Calculated properties

FeO (space group Fm-3m) by r2SCAN+D3 -> Fe spin magnetic moment m_s 3.46 Bohr magnetons [experiment: ordered moment 4.03 μB (for Fe, for the composition Fe₀.₉₉O, at 8 K, by neutron diffraction, on a powder)]